Computed values

r2SCAN meta-GGA run on Ba2CaZn3O3S3 (space group R3), -3% biaxial strain in the (0001) plane finished: unit-cell parameter a = 6.609 Å, lattice parameter c = 18.26 Å, density = 4.723 g/cc, mean distance to the closest neighbouring atom = 2.139 Å, shortest Ba–X distance (X in the first shell) = 2.491 Å, longest Ba bond length in the first coordination shell = 2.499 Å
r2SCAN meta-GGA run on NaCl-type RbI finished: unit-cell parameter a = 7.404 Å, density = 3.476 g/cc, mean distance to the closest neighbouring atom = 3.702 Å, avg. distance from I to its 6 NNs = 3.702 Å [experiment: a = 7.31 Å (rock salt, X-ray diffraction), density = 3.56 g/cm³ (rock-salt)]
r2SCAN meta-GGA run on CuIn2AsSe2 (space group I-4m2) finished: unit-cell parameter a = 4.211 Å, lattice parameter c = 17.52 Å, density = 5.623 g/cc, mean distance to the closest neighbouring atom = 2.530 Å
r2SCAN meta-GGA run on rock-salt SrO (space group Fm-3m) finished: unit-cell parameter a = 5.160 Å, density = 5.010 g/cc, mean distance to the closest neighbouring atom = 2.580 Å, avg. distance from Sr to its 6 NNs = 2.580 Å [experiment: a = 5.14 Å, density = 4.99 g/cm³ (rock salt, 300 K, X-ray density)]
HSE06+D3 run on F (space group Cmce), at p = 3 GPa finished: unit-cell parameter a = 4.758 Å, lattice parameter c = 6.384 Å, density = 2.548 g/cc, mean distance to the closest neighbouring atom = 1.388 Å, shortest F–X distance (X in the first shell) = 1.388 Å, longest F bond length in the first coordination shell = 1.388 Å [experiment: F2 (solid) at ambient pressure: density = 1.9 g/cm³]
r2SCAN meta-GGA run on Ge3C (space group R3m) finished: unit-cell parameter a = 3.628 Å, lattice parameter c = 18.12 Å, density = 5.544 g/cc, mean distance to the closest neighbouring atom = 2.122 Å, shortest C–X distance (X in the first shell) = 1.993 Å, longest C bond length in the first coordination shell = 2.177 Å
r2SCAN meta-GGA run on chalcopyrite CuGaSe2 (space group I-42d) finished: unit-cell parameter a = 5.610 Å, lattice parameter c = 11.10 Å, density = 5.536 g/cc, mean distance to the closest neighbouring atom = 2.415 Å, avg. distance from Ga to its 4 NNs = 2.432 Å [experiment: a = 5.618 Å, density = 5.56 g/cm³ (chalcopyrite)]
r2SCAN meta-GGA run on Mg2ZnN2 (space group I4/mmm), at p = 12 GPa finished: unit-cell parameter a = 3.022 Å, lattice parameter c = 11.93 Å, density = 4.330 g/cc, mean distance to the closest neighbouring atom = 1.929 Å, shortest Zn–X distance (X in the first shell) = 1.807 Å, longest Zn bond length in the first coordination shell = 1.807 Å
r2SCAN meta-GGA run on InAl4P5 (space group R3m), under biaxial strain of +0.5% in the (0001) plane finished: unit-cell parameter a = 3.947 Å, lattice parameter c = 48.07 Å, density = 2.900 g/cc, mean distance to the closest neighbouring atom = 2.381 Å, shortest In–X distance (X in the first shell) = 2.485 Å, longest In bond length in the first coordination shell = 2.552 Å
r2SCAN meta-GGA run on hexagonal Pd2Ge (space group P-62m), -3% biaxial strain in the (0001) plane finished: unit-cell parameter a = 6.474 Å, lattice parameter c = 3.690 Å, density = 10.62 g/cc, mean distance to the closest neighbouring atom = 2.485 Å, shortest Pd–X distance (X in the first shell) = 2.425 Å, longest Pd bond length in the first coordination shell = 2.924 Å [experiment: unstrained Pd2Ge (Fe2P type, P-62m): a = 6.712, c = 3.408 Å, density = 10.69 g/cm³ (X-ray density)]
r2SCAN meta-GGA run on K2Tl3InBr6 (space group C2), under biaxial strain of +1% in the (001) plane finished: unit-cell parameter a = 8.214 Å, cell parameter along the b axis = 14.31 Å, lattice parameter c = 8.037 Å, density = 4.809 g/cc, mean distance to the closest neighbouring atom = 3.307 Å, shortest Br–X distance (X in the first shell) = 3.292 Å
r²SCAN+rVV10 run on TeS2 (space group C2), at p = 4 GPa finished: unit-cell parameter a = 7.086 Å, cell parameter along the b axis = 3.900 Å, lattice parameter c = 4.976 Å, density = 4.630 g/cc, mean distance to the closest neighbouring atom = 2.220 Å, shortest S–X distance (X in the first shell) = 2.076 Å